| compound | space group | system | functional | remark | result | measured |
|---|---|---|---|---|---|---|
| Ge3Se | Cmcm | - | LDA | doubtful: it includes the strain energy of another functional's geometry | formation energy 0.15 eV per atom | - |
| Ca2IrAgC | P4/mmm | - | HSEsol | - | density of states within about 0.2 eV of the Fermi level 0.332 states/eV per atom | - |
| LaZnSi | P-6m2 | (0001) in-plane biaxial strain of +1% | r²SCAN | - | lowest optical phonon at the zone centre (negative if imaginary) 110.5 cm⁻¹ | - |
| MnAl5 | P-62m | (0001) in-plane biaxial strain of +0.5% | vdW-DF3-opt1 | without LO-TO splitting | highest zone-center phonon 413 cm⁻¹ | - |
| ordered Mg1.5Zn0.5GeO4 | Cm | - | LDA | doubtful | hole mass (harmonic mean over directions) 2.139 m_e | - |
| ordered Mg0.75Cd0.25O | Pmmm | at the lattice parameters of Mg3ZnO4 | DD-r²SCANH | - | computed band gap 5.29 eV | - |
| Ba3Ca2SnS6 | C2 | - | PBEsol | - | formation energy -1.85 eV per atom | - |
| Y2NBi | P4/nmm | (110) in-plane biaxial strain of -1% | r²SCAN | without LO-TO splitting | highest zone-center phonon 512 cm⁻¹ | - |
| Co2PdAl3 | P4/mmm | - | MACE-MPA-0 (machine-learned potential) | - | lowest optical phonon at the zone centre (negative if imaginary) 99.45 cm⁻¹ | - |
| CdZn3Se2STe | Cm | - | r²SCAN | without LO-TO splitting | highest zone-center phonon 269 cm⁻¹ | - |
| ordered In0.8Al0.2P | I-4m2 | - | LC-ωPBE | - | computed band gap 6.39 eV | In0.8Al0.2P (P63mc): band gap 1.8 eV (nanostructure, 300 K, broad cathodoluminescence peak assigned to the shell) |
| Ca3Al | P-6m2 | - | HSE06 | - | formation energy 0.06 eV per atom | - |